sodium cadmium tin oxide (Na2Cd3SnO6) in Fddd, no. 70, temperature: 300 by r²SCAN -> κ_L along the highest-κ direction at 300 K (r2SCAN, BTE) 3.33 W/(m K), isotopically pure average lattice thermal conductivity at 300 K (r2SCAN, BTE) 2.74 W/(m K), relative weight of four-phonon processes in the scattering of heat-conducting phonons at 300 K (r2SCAN Boltzmann transport) 14.0 %, cutoff MFP giving half of the total lattice thermal conductivity at 300 K by the BTE with the r2SCAN meta-GGA 30.3 nm, a-axis lattice thermal conductivity at 300 K (r2SCAN, phonon BTE) 2.63 W/(m K), r2SCAN lattice thermal conductivity κ_L in the b direction at 300 K from the phonon Boltzmann equation 3.33 W/(m K)
Tl2MnTeO6 in P-31c by r²SCAN -> maximum local magnetic moment 2.50 μ_B, μ_0M 0.00 T, energetic preference for ferromagnetism over the lowest-lying alternative ordering -5 meV per magnetic atom
HgCs2GeTe4 in Fddd, no. 70 by r²SCAN+rVV10 -> atomic volume 40 A^3/atom
Zr(SeO3)2 in P21/c by r²SCAN+rVV10 -> bulk elastic modulus 48 GPa
Mo2Si3As3SeS3 in P-6 by r²SCAN+D4 -> net magnetization 0.0 Bohr magnetons per atom
Be2SiS4 in I-4 by HSE06 -> theoretical band-gap energy 3.5 eV
BaOs2P2 in I4/mmm by r²SCAN -> net magnetization 0.0 Bohr magnetons per atom
platinum vanadium oxide (Pt2VO6) in C2/m, no. 12, temperature: 300, grain: 50 by r²SCAN+U (remark: without scattering by spins) -> maximum directional κ_L at 300 K from the r2SCAN+U phonon Boltzmann transport equation 32.42 W/(m K), average κ_L at 300 K without isotope scattering (r2SCAN+U, phonon BTE) 23.14 W/(m K), lattice thermal conductivity along the a axis at 300 K from the Boltzmann transport equation with r2SCAN+U 17.95 W/(m K), r2SCAN+U phonon thermal conductivity in the b direction at 300 K from the Boltzmann transport equation 32.42 W/(m K), κ_ph ∥ c (300 K, BTE, r2SCAN with Hubbard U) 19.18 W/(m K)
Ga4HgP4Se in R3m, no. 160 by strained cells' levels (r²SCAN, without spin-orbit coupling) -> conduction-band deformation potential 7.0 eV
CaSnN2 in I41/amd by HSE06 -> theoretical minimum direct energy gap 2.26 eV [lab value: CaSnN2 (R-3m): band gap 2.3 eV (UV-vis diffuse reflectance)]
behierite (TaBO4), temperature: 300 by GGA-PBEsol -> κ_L in the highest-conductivity direction (BTE, PBEsol, 300 K) 52.13 W/(m K), average κ_L at 300 K without isotope scattering (PBEsol, phonon BTE) 46.32 W/(m K), τ_4ph⁻¹/τ_tot⁻¹ of heat-carrying modes (300 K, BTE, PBEsol) 2.0 %, phonon mean free path at 50% cumulative lattice thermal conductivity at 300 K (BTE, PBEsol) 198.2 nm, a-axis lattice thermal conductivity at 300 K (BTE, PBEsol) 43.20 W/(m K), b-axis lattice thermal conductivity κ_lat at 300 K (PBEsol, phonon BTE) 43.20 W/(m K)
cubic TiBaO3 by r²SCAN+rVV10 -> net magnetization 0.0 Bohr magnetons per atom
yttrium indium nitride (Y4InN3) in P63/mmc, no. 194 by phonons alone in r²SCAN, at 300 K -> electron λ_mfp (300 K, r2SCAN) 9.7 nm
potassium fluoride (KF) in Fm-3m, no. 225 by r²SCAN -> formation enthalpy -2.9 eV/atom [lab value: formation enthalpy -567.3 kJ/mol (298 K)]
magnesium manganese titanium oxide (Mg2MnTi3O8) in R-3m, no. 166 by r²SCAN -> atomic volume 11 A^3/atom
Li-Cu-Bi compound Li2CuBi in F-43m, no. 216, temperature: 300 by Boltzmann equation in PET-MAD, on a structure that the potential relaxed and DFT didn't -> Tr(κ_L)/3 at 300 K (BTE, ML interatomic potential) 2.48 W/(m K), phonon thermal conductivity in the direction of highest conductivity at 300 K from Boltzmann transport calculations with an ML potential 2.48 W/(m K), lattice thermal conductivity along the least conductive direction at 300 K (BTE, machine-learned potential) 2.48 W/(m K), anisotropy factor κ_lat(max)/κ_lat(min) at T = 300 K from the BTE with MLIP force constants 1.00, mean phonon thermal conductivity κ_ph at 300 K for isotopically pure material (Boltzmann transport, machine-learned force field) 2.50 W/(m K), average phonon broadening relative to mode frequency at 300 K from the BTE with a machine-learning force field 6.63 %
GaRbSi7Te12 in P1, no. 1 by GGA-PBEsol -> net magnetization 0.0 Bohr magnetons per atom
RuCo2VTaTiCaSb4 in R3m, no. 160 by r²SCAN -> formation enthalpy -0.5 eV/atom
potassium thallium lanthanum sulfide (KTl2LaS3) in P21/m, no. 11 by HSE06 -> theoretical band-gap energy 2.2 eV
yttrium bismuth oxide (YBi3O6) in Ia-3, no. 206, (111)-oriented surface by r²SCAN -> valence band maximum below the vacuum level 5.1 eV
TiOF2 in P4bm, no. 100 by r²SCANh -> net magnetization 0.0 Bohr magnetons per atom
MnAlSi in P4/mmm by r²SCAN -> ion-clamped dielectric constant (r²SCAN) 20.77
magnesium zinc bromide (MgZnBr4) in I41cd, no. 110 by HSE06 -> theoretical minimum direct energy gap 5.03 eV
Ti4CsGe2Si2Te4 in Cmm2, no. 35, spin-orbit: if heavy by the Boltzmann equation for a metal (r²SCAN, scaled by Ziman's formula, with PBEsol's spin-orbit correction) -> phonon-limited resistivity at 77 K from the Ziman formula (r2SCAN, including any spin-orbit correction) 3.23 μΩ·cm
Al3SbTe3 in Cm, temperature: 300 by Boltzmann equation in PET-MAD, on a structure that the potential relaxed and DFT didn't -> Tr(κ_L)/3 at 300 K (BTE, ML interatomic potential) 6.48 W/(m K), phonon thermal conductivity in the direction of highest conductivity at 300 K from Boltzmann transport calculations with an ML potential 9.37 W/(m K), lattice thermal conductivity along the least conductive direction at 300 K (BTE, machine-learned potential) 4.50 W/(m K), anisotropy factor κ_lat(max)/κ_lat(min) at T = 300 K from the BTE with MLIP force constants 2.08, mean phonon thermal conductivity κ_ph at 300 K for isotopically pure material (Boltzmann transport, machine-learned force field) 6.80 W/(m K), average phonon broadening relative to mode frequency at 300 K from the BTE with a machine-learning force field 0.60 %
lithium calcium magnesium germanide (Li3CaMgGe4) in Amm2, no. 38 by r²SCAN -> second-highest principal plasma energy divided by the highest 1, solar absorptance of a flat surface 30 %, daylight transmittance at a film thickness of 10 nm 31 %, plasmonic figure of merit −ε′/ε″ at 633 nm 0.90, reflectance at 633 nm 73 %, ΔR between polarizations at 633 nm 38 points
BeMgNF in R-3m, no. 166 by rev-vdW-DF2 -> crystallographic density D_x 3.01 g/cc, ΔE vs. competing phases 64 meV/atom
Mg-Ru-Rh-Ir compound MgRu2RhIr2 in P4mm, no. 99 by r²SCAN -> atomic volume 14 A^3/atom
Ga3O3N in R-3m, temperature: 300 by Boltzmann equation in PET-MAD, on a structure that the potential relaxed and DFT didn't -> relative coherence contribution to the lattice thermal conductivity at 300 K (BTE, machine-learned potential) 4.17 %, four-phonon scattering rate normalized to the total rate for heat-carrying phonons at 300 K (BTE with MLP force constants) 11.9 %, Λ_50 at 300 K (phonon BTE, MLIP) 97.6 nm, lattice thermal conductivity along the a axis at 300 K from the Boltzmann transport equation with a machine learning interatomic potential 14.01 W/(m K), κ_ph,b (300 K, MLIP + BTE) 14.01 W/(m K), κ_ph ∥ c (300 K, BTE, ML potential) 16.81 W/(m K)
HfScBeLuO6 in P21, no. 4 by r²SCAN -> bulk elastic modulus 118 GPa
Tm-Re-Al compound Tm2ReAl3 in P63/mmc, no. 194 by r²SCAN -> crystallographic density D_x 8.90 g/cc, ΔE vs. competing phases -21 meV/atom, DOS at the Fermi level 0.45 per eV per atom
Pb2Cu2Pt4Ni4Y5Lu5Sb8 in I-4, no. 82, temperature: 300 by Boltzmann equation in PET-MAD, on a structure that the potential relaxed and DFT didn't -> Tr(κ_L)/3 at 300 K (BTE, ML interatomic potential) 1.77 W/(m K), phonon thermal conductivity in the direction of highest conductivity at 300 K from Boltzmann transport calculations with an ML potential 1.88 W/(m K), lattice thermal conductivity along the least conductive direction at 300 K (BTE, machine-learned potential) 1.71 W/(m K), anisotropy factor κ_lat(max)/κ_lat(min) at T = 300 K from the BTE with MLIP force constants 1.10, mean phonon thermal conductivity κ_ph at 300 K for isotopically pure material (Boltzmann transport, machine-learned force field) 1.77 W/(m K), average phonon broadening relative to mode frequency at 300 K from the BTE with a machine-learning force field 1.20 %